Calculated properties

β-TaNO
functional: TPSS
calculated minimum direct band gap: 2.204 eV
experiment: smallest direct gap 2.67 eV (powder, optical)

Cd1 Se3 Zn2 (112̄0) surface (space group P3m1), film thickness 8.3 Å
functional: HSE06@PBE
calculated minimum direct band gap: 2.459 eV

zircon-type LuPO4 (space group I41/amd)
functional: HSE06@PBE
calculated minimum direct band gap: 8.028 eV
experiment: band gap 8.27 eV (approximate value)

ordered Ge₀.₂₅Si₀.₇₅ (112̄0) surface (space group P3m1), H-capped slab of thickness 15.6 Å
functional: PBE0@PBE
calculated minimum direct band gap: 2.423 eV

ordered Sc₀.₅In₀.₅N (010) surface (space group Pmmn), film thickness 9.1 Å
functional: rev-vdW-DF2
calculated minimum direct band gap: 1.828 eV

ordered In₀.₅Ga₀.₅Se (space group P6₃mc), nanosheet, 3 monolayers
functional: HSE06@PBE
calculated minimum direct band gap: 1.429 eV

ZrTiO4 (space group C2)
functional: DFT (PBE)
calculated minimum direct band gap: 2.799 eV
experiment: ZrTiO4 (alloy, Pbcn): band gap 3.65 eV (diffuse reflectance at room temperature)

Ga1 In2 N3 (100) surface (space group I4̄m2), film thickness 5.2 Å
functional: DFT (PBE)
calculated minimum direct band gap: 0.604 eV

ordered Cd₀.₅Hg₀.₅Se (112̄0) surface (space group P3m1), film thickness 4.3 Å
functional: DFT (PBEsol)
calculated minimum direct band gap: 1.721 eV

wurtzite AlAs (112̄0) surface, film thickness 6.0 Å
functional: PBE0@PBE
calculated minimum direct band gap: 2.659 eV
experiment: bulk AlAs (zincblende, F-43m): smallest direct gap 3.02 eV (300 K)

Al1 As3 Ga1 In1 (space group P3m1)
functional: DFT (PBEsol)
calculated minimum direct band gap: 0.258 eV

As2 Ba1 Ga2 (space group P2₁/c)
functional: PBE0@PBE
calculated minimum direct band gap: 2.487 eV

α-cristobalite SiO₂ (001) surface (space group P4₁2₁2), film thickness 5.3 Å
functional: HSE06@PBE
calculated minimum direct band gap: 5.242 eV
experiment: bulk SiO2 (P42/mnm): optical gap 8.75 eV (single crystal, 290 K, optical absorption threshold)

cubic InP (110) surface (space group F4̄3m), film thickness 8.3 Å
functional: HSE06@PBE
calculated minimum direct band gap: 1.964 eV
experiment: bulk InP (sphalerite, F-43m): band gap 1.35 eV (at Γ)

Ca2 Cl1 F3 (space group R3m)
functional: WC
calculated minimum direct band gap: 5.908 eV

K1 Li2 Na1 Te2 (110) surface (space group Pmma), film thickness 7.0 Å
functional: hybrid DFT (HSE06)
calculated minimum direct band gap: 2.503 eV

β-Ge₃N₄
functional: HSE06@PBE
calculated minimum direct band gap: 3.421 eV

Hg2 Mg1 S3 (112̄0) surface (space group P3m1), film thickness 8.2 Å
functional: DFT (PBEsol)
calculated minimum direct band gap: 1.329 eV

ordered Ga₀.₈Al₀.₂P (space group Imm2)
functional: HSE06@PBE
calculated minimum direct band gap: 2.387 eV

InAlSb2 (space group R3m)
functional: HSE06@PBE
calculated minimum direct band gap: 0.776 eV

ordered Mg₀.₂Zn₀.₈S (100) surface (space group I4̄), film thickness 12.8 Å
functional: r²SCAN+rVV10
calculated minimum direct band gap: 2.097 eV

orthorhombic Bi₂Se₃ (100) surface, film thickness 11.7 Å
functional: optB86b-vdW
calculated minimum direct band gap: 1.038 eV
experiment: bulk Bi2Se3 (R-3m): band gap 0.3 eV (298 K)

ScCu3In2O6 (space group C2/m), (010) surface, 4.9 Å film
functional: DFT-LDA
calculated minimum direct band gap: 0.773 eV

ordered HgSe₀.₄Te₀.₆ (112̄0) surface (space group R3m), film thickness 4.5 Å
functional: DFT (PBEsol)
calculated minimum direct band gap: 1.191 eV